Benchmark for NaGaO2 (Pbca)

Volume. Experiment gives 13.04 Å³/atom (295 K, diffraction). Calculations give 12.94 Å³/atom with r²SCAN.